Computed values

hexagonal InGaO3 / HSE06 / computed maximum bandgap in the neighbourhood of the Fermi energy 3.305 eV / computed energy gap between occupied and unoccupied states 3.305 eV; vs experiment: InGaO3 (β-Ga2O3 type, C2/m): band gap = 3.3 eV (approximate)
MgMn5O8 (I-4m2) / SCAN (remark: not the ground state) / computed maximum bandgap in the neighbourhood of the Fermi energy 0.774 eV / computed energy gap between occupied and unoccupied states 0.774 eV
ordered AgInSe0.5Te1.5 (C2), I-for-Te substitution (site 1 of 2), site fraction 1/12 / HSE06 / computed maximum bandgap in the neighbourhood of the Fermi energy 0.821 eV / computed energy gap between occupied and unoccupied states 0.000 eV
Bi2Sb4Te9 (P3m1), neutral Sb vacancy (site 4 of 4), 45-atom host supercell / rVV10 / computed maximum bandgap in the neighbourhood of the Fermi energy 0.241 eV / computed energy gap between occupied and unoccupied states 0.000 eV
Al6N2P3As (Cm), C substituting for N (site 1 of 2), 1 in 6 / HSE06 / computed maximum bandgap in the neighbourhood of the Fermi energy 1.028 eV / computed energy gap between occupied and unoccupied states 0.000 eV
Pb4Sn3S6Se (Cm) / HSE06 / computed maximum bandgap in the neighbourhood of the Fermi energy 0.694 eV / computed energy gap between occupied and unoccupied states 0.694 eV
In4Al3As4Sb3 (Imm2) / HSE06 / computed maximum bandgap in the neighbourhood of the Fermi energy 0.744 eV / computed energy gap between occupied and unoccupied states 0.744 eV
TiVCl6 (C2/m), Mn-for-vanadium substitution, site fraction 1/4 / HSE03 / computed maximum bandgap in the neighbourhood of the Fermi energy 1.082 eV / computed energy gap between occupied and unoccupied states 1.082 eV / net spin magnetization integrated over the cell 2 Bohr magnetons / largest local spin magnetic moment μ_spin 4.539 Bohr magnetons
In4Ga2TeSe5 (P3m1), Si substituting for Ga (next to 1 In and 3 Se), 1 in 6 / HSE06+D3(BJ) / computed maximum bandgap in the neighbourhood of the Fermi energy 0.391 eV / computed energy gap between occupied and unoccupied states 0.000 eV
ordered Mg0.4Cd0.6Te (Cm), Sb-for-Cd substitution (site 1 of 3), site fraction 1/9 / r2SCAN50 / computed maximum bandgap in the neighbourhood of the Fermi energy 3.671 eV / computed energy gap between occupied and unoccupied states 3.671 eV / net spin magnetization integrated over the cell 1 Bohr magnetons / largest local spin magnetic moment μ_spin 0.541 Bohr magnetons; vs experiment: Mg0.4Cd0.6Te (alloy, F-43m): band gap = 2.35 eV (film, 5 K)
β-SrCN2 (R-3m), Ge substituting for N, 1 in 16 / HSE06 / computed maximum bandgap in the neighbourhood of the Fermi energy 2.233 eV / computed energy gap between occupied and unoccupied states 0.000 eV / net spin magnetization integrated over the cell 1 Bohr magnetons / largest local spin magnetic moment μ_spin 0.316 Bohr magnetons
ordered Mg0.4Cd0.2Zn0.4S (I-4m2), As-for-S substitution (next to 2 Cd and 2 Mg), site fraction 1/25 / HISS (remark: doubtful) / computed maximum bandgap in the neighbourhood of the Fermi energy 1.728 eV
MgC2 (P4_2/mnm) / r2SCAN0 / computed maximum bandgap in the neighbourhood of the Fermi energy 4.764 eV / computed energy gap between occupied and unoccupied states 4.764 eV
ordered Cd0.5Zn0.5S0.8Se0.2 (Cm), neutral Se vacancy (site 2 of 2), 40-atom host supercell / HSE06 / computed maximum bandgap in the neighbourhood of the Fermi energy 2.064 eV / computed energy gap between occupied and unoccupied states 2.064 eV
ordered Hg0.5Zn0.5S0.25Te0.75 (Cm), neutral Te-on-Hg antisite (next to 2 S and 2 Te), 32-atom host supercell / revPBE0 / computed maximum bandgap in the neighbourhood of the Fermi energy 0.971 eV / computed energy gap between occupied and unoccupied states 0.971 eV
Ba2Ag2Se3 (P-1) / r2SCAN+rVV10 / computed maximum bandgap in the neighbourhood of the Fermi energy 1.493 eV / computed energy gap between occupied and unoccupied states 1.493 eV
InGa2Al5N8 (P3m1), Cd substituting for In, 1 in 4 / r2SCAN+SOC / computed maximum bandgap in the neighbourhood of the Fermi energy 1.830 eV / computed energy gap between occupied and unoccupied states 0.000 eV
GeCu2O4 (C2/c), Cr substituting for Ge, 1 in 4 / HSE03 (remark: doubtful) / computed maximum bandgap in the neighbourhood of the Fermi energy 2.381 eV
K2NaInP2 (C2/c), neutral H at an interstitial site, 24-atom host supercell / LDA / computed maximum bandgap in the neighbourhood of the Fermi energy 0.901 eV / computed energy gap between occupied and unoccupied states 0.000 eV
MgZrTa2O8 (P2), neutral H at an interstitial site, 24-atom host supercell / r²SCAN / computed maximum bandgap in the neighbourhood of the Fermi energy 4.524 eV / computed energy gap between occupied and unoccupied states 0.000 eV
ordered K0.5Na0.5LiS (P4mm), neutral Li vacancy, 24-atom host supercell / WC / computed maximum bandgap in the neighbourhood of the Fermi energy 2.630 eV / computed energy gap between occupied and unoccupied states 0.000 eV
cubic RbNiF3 (Pm-3m), neutral Ni vacancy, 30-atom host supercell / PBEsol (remark: doubtful: the moment doesn't fit the electron count, so bands are partly filled on this k-mesh) / computed maximum bandgap in the neighbourhood of the Fermi energy 0.860 eV / computed energy gap between occupied and unoccupied states 0.000 eV
ordered Cd0.625Hg0.25Zn0.125S (P1), neutral Cd interstitial, 32-atom host supercell / HISS / computed maximum bandgap in the neighbourhood of the Fermi energy 1.265 eV / computed energy gap between occupied and unoccupied states 1.265 eV
Rb3PoH (R-3m), neutral Rb interstitial, 35-atom host supercell / HSE06 (remark: doubtful: the moment doesn't fit the electron count, so bands are partly filled on this k-mesh) / computed maximum bandgap in the neighbourhood of the Fermi energy 2.389 eV / computed energy gap between occupied and unoccupied states 0.000 eV / net spin magnetization integrated over the cell 0.750 Bohr magnetons / largest local spin magnetic moment μ_spin 0.102 Bohr magnetons